Calculated properties

formula  space group  system  method  result  experimental value
TlHBr2  I4/mcm, no. 140  +3% shear strain between [110] and [001]  GGA-PBEsol  mean electron mass 0.27 m_e  -
Ru2CoNi2Al3  R3m, no. 160  +2% uniaxial strain along [1-100]  HSE06  calculated band gap 0.00 eV  -
HgTe  P63/mmc, no. 194  -  LDA  energy of formation 0.01 eV/atom  HgTe (F-43m): formation enthalpy -7.6 kcal/mol, or -0.165 eV/atom (298 K)
B2 VRu  Pm-3m  -  CHGNet 0.3.0 (machine-learned potential)  volume 13.7 Å³/atom  volume 13.50 Å³/atom (diffraction)
Ta2Se3  P21/m  +3% biaxial strain in the (001) plane, other dimensions held  HISS  density of states within about 0.2 eV of the Fermi level 0.271 states/eV per atom; energy relative to the unstrained cell 20.18 meV/atom; mean in-plane stress, positive in tension 4.728 GPa  -
Rb2LiNF6  Fm-3m, no. 225  -  PET-MAD-S 1.6 (machine-learned potential)  bulk modulus 52 GPa  -
ZrPt3Ge2Si2  Pm  on the lattice of ZrNi3Ge2Si2  GGA-PBEsol  density of states within about 0.2 eV of the Fermi level 0.372 states/eV per atom  -
ErAuAg  I4mm, no. 107  -  MACE-MPA-0 (machine-learned potential)  elastic constant C44 37.73 GPa; Poisson's ratio (Hill average) 0.306; longitudinal speed of sound in a polycrystal 3.391 km/s; transverse speed of sound in a polycrystal 1.792 km/s; elastic Debye temperature 216.5 K  -